Computed values

According to revPBE+D3(BJ), Pb4C3Ge (#115) has a volume of 22.0 Å3/atom.
At the r2SCAN+D3(BJ) level, ordered AlP0.75As0.25 (#8) shows a formation energy from the elements of -0.69 eV atom⁻¹.
At the PBE level, GaAl2N3 (#8) (uniaxial [100] strain of +1%) shows a strain energy of 0.938 meV per atom and a σ_uniaxial (tensile > 0) of 2.824 GPa.
Experiment gives WB (I41/amd) a volume of 10.27 Å³/atom (diffraction). According to rev-vdW-DF2, α-WB has a volume of 10.4 Å3/atom.
At the WC level, CaAl2C2 (#10) shows a volume of 14.6 Å3/atom.
According to PBE, PbTi2SnS6 (#123) has a formation energy from the elements of -0.77 eV atom⁻¹.
According to rev-vdW-DF2, ScGeInTe4 (#119) (remark: doubtful: it includes the strain energy of another functional's geometry) has a formation energy from the elements of -0.42 eV atom⁻¹.
According to LDA, fluorite-type CoSi2 (biaxially strained by +1.6% in the (001) plane) has a lowest q = 0 optical phonon frequency ν_opt (minus sign if imaginary) of 323.9 cm-1.
According to MACE-MPA-0 (machine-learned potential), Ge2HfN4 (#11) has a formation energy from the elements of -0.54 eV atom⁻¹.
At the r2SCAN level, ordered Zr0.5Ti0.5Si2 (#22) shows an electronic DOS in a window of about ±0.2 eV centered on the Fermi energy of 0.334 states/eV per atom.
According to MACE-MPA-0 (machine-learned potential), CeYNi6B4 (P6/mmm) has a volume of 11.4 Å3/atom.
According to SevenNet-0+D3(BJ) (machine-learned potential), Sc2ZrGeO7 (#36) has a formation energy from the elements of -2.88 eV atom⁻¹.
At the HSEsol level, Ga2InN3 (#164) shows a calculated energy gap of 1.60 eV.
According to SevenNet-l3i5 (machine-learned potential), Ag2Cu2Al3 (#107) (biaxially strained by +1% in the (001) plane) (remark: doubtful: it relaxed to a cell whose proportions differ from the given one's by over 8%) has a strain energy of 0.383 meV per atom and an average in-plane normal stress (+ tensile, − compressive) of 0.443 GPa.
At the r2SCAN level, Ti3Co3Ge2Si (#174) shows an electronic DOS in a window of about ±0.2 eV centered on the Fermi energy of 0.700 states/eV per atom.
At the B3LYP level, Y2CdSe4 (#156) (at p = 0.5 GPa) shows a calculated energy gap of 1.45 eV.